Calculated properties

LaO2STi in P4/mmm by DFT-LDA -> V/N 14.5 Å3/atom
BiTiO3 in R-3c by r2SCAN meta-GGA -> V/N 12.1 Å3/atom
AlGa5N6 in Cm, +4.5% equibiaxial strain in (100) by RPBE -> V/N 12.7 Å3/atom
SnSi5Ge6 in C2, +2% uniaxial strain along [010] by SevenNet-l3i5 (machine-learned potential) -> V/N 23.1 Å3/atom
La4Rh3 in I-43d, +1% biaxial strain in the (110) plane by MACE-MPA-0 (machine-learned potential) -> V/N 26.3 Å3/atom; vs measured: unstrained La4Rh3 (I-43d): volume = 25.70 Å³/atom (diffraction)
L12 ScPd3 in Pm-3m by GGA-PBEsol -> V/N 15.4 Å3/atom; vs measured: volume = 15.79 Å³/atom (diffraction)
zinc-blende CGe in F-43m, -2.25% equibiaxial strain in (110) by DFT-LDA -> V/N 11.3 Å3/atom
CuTi in Amm2 by GGA-PBE -> V/N 14.6 Å3/atom; vs measured: CuTi (P4/mmm): volume = 14.08 Å³/atom (diffraction)
C2Se2Zn in Pc by GGA-PBEsol -> V/N 15.1 Å3/atom
AlIn3N6Y2 in Cm by AM05 -> V/N 12.6 Å3/atom
Br4Hf in P-43m by rev-vdW-DF2 -> V/N 37.8 Å3/atom
As3PSn6 in R-3m, P = 2 GPa by r2SCAN meta-GGA -> V/N 28.9 Å3/atom